Computed values

PBE run on Li3NbS4 (P-43m) finished: bulk modulus K = 10 GPa
PBEsol run on cubic Ga1 N4 Y3 (P-43m) finished: lowest optical phonon frequency at Γ (imaginary shown as negative) = 142.2 cm⁻¹
GFN1-xTB (tight binding) run on PtS2 (P-3m1), -0.5% uniaxial strain along [11-20] (remark: without LO-TO splitting) finished: top zone-centre optical mode = 334 cm⁻¹; vs experiment: PtS2 (P-3m1): highest zone-centre phonon = 343 cm⁻¹ (film, Raman)
PBE run on monoclinic ordered Ge0.5Si2.5N4 (Pm), +1.6% [100] uniaxial strain finished: d_max from Si to its first coordination shell = 1.774 angstrom, average Poisson strain = -0.424 %
PET-OMat-S (machine-learned potential) run on orthorhombic O8 P2 W1 (Pnnm) finished: bulk modulus K = 101 GPa
LAK run on KBiHf2O6 (I-42m) finished: E_form = -3.0 eV atom⁻¹
PET-OMat-S (machine-learned potential) run on rhombohedral ordered Ge0.25Si0.75 (R3m), under biaxial strain of +3% in the (0001) plane finished: lowest optical phonon frequency at Γ (imaginary shown as negative) = 97.68 cm⁻¹
r²SCAN run on tetragonal Al2 Ga1 Sb4 Sc1 (P4/mmm) finished: C33 = 89.98 GPa, C44 = 6.69 GPa, isotropic Poisson ratio (VRH) = 0.365
PBEsol run on orthorhombic Cu1 Fe1 La4 O8 (Cmmm), under biaxial strain of +0.8% in the (010) plane (remark: doubtful) finished: DOS near E_F (about ±0.4 eV) = 0.100 states/eV per atom, DOS spin polarization near E_F = -16.42 %
PET-OMAD-S+D3(BJ) (machine-learned potential) run on cubic Cd1 O8 Sc4 Zn1 (F-43m) finished: mean atomic volume = 12 Å³/atom
PBEsol run on cubic In1 Ir1 (Pm-3m) finished: DOS near E_F (about ±0.2 eV) = 0.597 states/eV per atom, avg. Fermi velocity v_F = 3.179 10⁵ m/s
rev-vdW-DF2 run on orthorhombic Mo1 Se8 Sn2 W1 (Imm2) finished: mean atomic volume = 23 Å³/atom
PBE run on hexagonal tungsten dinitride (P63/mmc) (remark: without LO-TO splitting) finished: top zone-centre optical mode = 1088 cm⁻¹
PBEsol run on BiFeO3 (R3c), +0.5% biaxial strain in the (0001) plane (remark: not the ground state) finished: DOS near E_F (about ±0.2 eV) = 0.609 states/eV per atom, DOS spin polarization near E_F = -63.14 %, maximum atom-resolved spin moment = 2.825 Bohr magnetons, energy difference ΔE with respect to the unstrained lattice = 0.359 meV per atom, average in-plane stress (tensile positive) = 1.250 GPa; vs experiment: unstrained BiFeO3 (R3c): ordered moment = 3.8 μB (for Fe, approximate)
EAM (force field) run on omega-titanium, under biaxial strain of +0.8% in the (11-20) plane finished: mean atomic volume = 18 Å³/atom; vs experiment: unstrained Ti (P63/mmc): volume = 17.64 Å³/atom (diffraction)
PET-MAD-S 1.6 (machine-learned potential) run on cubic lead titanate, starting symmetry: Pmmm finished: mean atomic volume = 12 Å³/atom; vs experiment: PbTiO3 (P4mm): volume = 12.67 Å³/atom (158 K, diffraction)
SevenNet-0 (machine-learned potential) run on hexagonal tungsten phosphide (P-6m2) finished: mean atomic volume = 15 Å³/atom; vs experiment: WP (Pnma): volume = 14.39 Å³/atom (diffraction)
LDA run on monoclinic Br2 H8 N4 Zn1 (C2/m), under biaxial strain of -1% in the (001) plane finished: CBM effective mass = 0.57 m_e
r²SCAN run on rhombohedral Cd1 Ti1 (R-3m) finished: DOS near E_F (about ±0.2 eV) = 0.810 states/eV per atom, avg. Fermi velocity v_F = 2.951 10⁵ m/s, relative energy E_rel (reference: P4/nmm structure) = 179.7 meV per atom
GFN1-xTB (tight binding) run on monoclinic B8 N7 P1 (Pm), +1.6% [010] uniaxial strain finished: energy difference ΔE with respect to the unstrained lattice = 3.569 meV per atom, uniaxial tensile stress (negative in compression) = 10.63 GPa
PBEsol run on tetragonal C5 Pb1 Si4 (I-4) finished: mean atomic volume = 12 Å³/atom
PET-OMAD-S (machine-learned potential) run on FeSi-type osmium monosilicide (P213) finished: mean atomic volume = 13 Å³/atom; vs experiment: volume = 13.22 Å³/atom (diffraction)
optB86b-vdW run on orthorhombic rubidium hydroxide (Cmcm) finished: computed energy gap = 3.2 eV
r²SCAN run on orthorhombic Au1 Sb2 Sn2 (C222), -0.75% [100] uniaxial strain finished: DOS near E_F (about ±0.2 eV) = 0.433 states/eV per atom
LDA run on BiOF (Fddd) finished: mean atomic volume = 15 Å³/atom; vs experiment: BiOF (P4/nmm): volume = 14.57 Å³/atom (diffraction)
MACE-MPA-0 (machine-learned potential) run on tetragonal Cd1 O2 Sn1 (P4mm) (remark: doubtful: it includes the strain energy of another functional's geometry) finished: E_form = -1.1 eV atom⁻¹
MACE-MPA-0 (machine-learned potential) run on Sr2ScNbO6 (Pmm2) finished: lowest optical phonon frequency at Γ (imaginary shown as negative) = -115.0 cm⁻¹
PBE+D3(BJ) run on cubic silica (Fd-3m), -1.2% [001] uniaxial strain finished: energy difference ΔE with respect to the unstrained lattice = 0.578 meV per atom, uniaxial tensile stress (negative in compression) = -0.866 GPa
r²SCAN run on tetragonal C2 Mo1 Ta1 (P4/mmm) finished: C13 = 148.3 GPa, C33 = 681.0 GPa, C44 = 170.6 GPa, isotropic Poisson ratio (VRH) = 0.248, longitudinal sound velocity v_l (polycrystalline) = 7.295 km/s, S-wave velocity of the polycrystalline material = 4.224 km/s
PBE0@PBE run on monoclinic Ge1 N4 Si2 (P21/m), under biaxial strain of +0.5% in the (100) plane finished: computed direct band gap = 5.817 eV
PBE run on rhombohedral iron platinum (R-3m), in the ferromagnetic phase finished: DOS near E_F (about ±0.4 eV) = 0.896 states/eV per atom, DOS spin polarization near E_F = -50.76 %, maximum atom-resolved spin moment = 2.875 Bohr magnetons; vs experiment: FePt (CuAuI type, P4/mmm): ordered moment = 2.8 μB (for Fe, 300 K, ordered, moment parallel to c, neutron diffraction)
HSE06@PBE run on Cs3RbCl4 (Cmmm) finished: computed energy gap = 6.2 eV